Calculated properties

PET-OMat-S (machine-learned potential) predicts that AlBNAs in No. 160 (remark: without LO-TO splitting) has a top optical phonon of 834 cm-1.

PBEsol predicts that LuAg2 in No. 139 (remark: without LO-TO splitting) has a top optical phonon of 142 cm-1.

PBEsol gives CuAu-ordered In0.5Ga0.5Sb (remark: without LO-TO splitting) a top optical phonon of 201 cm-1.

PBE gives rock-salt CsBr (remark: without LO-TO splitting) a top optical phonon of 64 cm-1. When CsBr (Pm-3m) is measured, the highest zone-centre phonon is 76.39 cm⁻¹ (measured phonon dispersion).

PET-MAD-S 1.6 (machine-learned potential) gives SbAl3As4 in P-43m (remark: without LO-TO splitting) a top optical phonon of 332 cm-1.

PBEsol predicts that γ-TiCu in No. 129 (remark: without LO-TO splitting) has a top optical phonon of 310 cm-1.

PET-OMAD-S (machine-learned potential) predicts that LiIrIn2 in No. 225 (remark: without LO-TO splitting) has a top optical phonon of 319 cm-1.

PBEsol predicts that AlB2-type TaB2 (at 6 gigapascals) (remark: without LO-TO splitting) has a top optical phonon of 841 cm-1.

PBEsol gives B2 MgLa in No. 221 (ε_[001] = -1%, uniaxial) (remark: without LO-TO splitting) a top optical phonon of 205 cm-1.

r2SCAN predicts that rock-salt ScSb (remark: without LO-TO splitting) has a top optical phonon of 209 cm-1.

r2SCAN gives TiWAl6 in No. 123 (remark: without LO-TO splitting) a top optical phonon of 382 cm-1.

PBEsol gives Heusler HfNi2Al (remark: without LO-TO splitting) a top optical phonon of 288 cm-1.